DFT results

formula	space group	theory	remark	formation energy [eV per atom]	measured
CuSO4	Pnma	DFT-PBEsol	-	-1.12	formation enthalpy = -184.36 kcal/mol (chalcocyanite)
PdIn	Pm-3m	SCAN	-	-0.54	formation enthalpy = -0.6364 eV/atom (powder, 320 K, liquid-tin solution calorimetry)
Fe3Al2Si4	Cmcm	r2SCAN+D3	-	-0.30	-
spessartine (Mn3Al2Si3O12)	-	BEEF-vdW	-	-2.48	formation enthalpy = -5686.9 kJ/mol (spessartine, 298 K)
rock-salt lead telluride	-	r2SCAN-L	-	-0.50	formation enthalpy = -70.7 kJ/mol (298 K)
NbS2Cl2	C2/m	DFT-PBEsol	-	-1.13	-
Mg10Si3O14(OH)4	Pnn2	DFT-r2SCAN	-	-2.72	Mg10Si3O14(OH)4 (superhydrous B, Pnnm): formation enthalpy = -2.762 eV/atom (298 K, drop-solution calorimetry)
Na2Ga2GeS6	Fdd2	OFR2	-	-0.87	-
AsI3	R-3	DFT-PBEsol	it relaxed far from the starting structure	-0.20	formation enthalpy = -58.2 kJ/mol, or -0.151 eV/atom (D0_5, trigonal, 298 K)
dicalcium cuprate	Immm	DFT (LDA)	-	-2.52	-
zinc-blende cadmium sulfide	F-43m	DFT-PBE	-	-0.66	formation enthalpy = -147.6 kJ/mol (powder, 298 K, oxide melt drop solution calorimetry)
α-tellurium dioxide	P41212	B3LYP	-	-0.94	formation enthalpy = -77.58 kcal/mol (291 K)
rock-salt SrSe	Fm-3m	AM05	-	-2.04	formation enthalpy = -385.8 kJ/mol (298 K)
lanthanum tetraboride	P4/mbm	PET-OMat (a learned potential that was trained on PBE), at its own relaxed structure and not DFT's	-	-0.57	-
pyrite-type platinum diantimonide	Pa-3	DFT-PBEsol	-	-0.49	formation enthalpy = -159.6 kJ/mol (powder, high-temperature direct synthesis calorimetry)
B2 RuAl	Pm-3m	OFR2	-	-0.63	formation enthalpy = -124 kJ/mol, or -0.643 eV per atom (give or take 0.017, by direct synthesis calorimetry)
Zn2Te3O8	C2/c	r2SCAN+rVV10	-	-1.33	formation enthalpy = -1722 kJ/mol (powder, 298.15 K, acid-solution calorimetry in 5 N HCl)
α-manganese arsenide	-	r2SCAN+D4	-	-0.46	formation enthalpy = -57.7 kJ/mol (NiAs type, 298 K)
dicalcium nitride	R-3m	r2SCAN+D3	-	-0.94	-
wurtz-stannite Li2CdGeS4	-	PBE+D3	-	-0.90	-
lanthanum copper oxysulfide	P4/nmm	revPBE+D3	-	-2.07	-
MnSn2	I4/mcm	PET-OMATPES (a learned potential that was trained on r2SCAN), at its own relaxed structure and not DFT's	-	-0.01	formation enthalpy = -27.4 kJ/mol (tetragonal, 298 K)
LiGaO2	Pna21	DFT-r2SCAN	-	-2.21	-
K4Nb2S11	Pca21	r2SCAN+D3	-	-1.09	-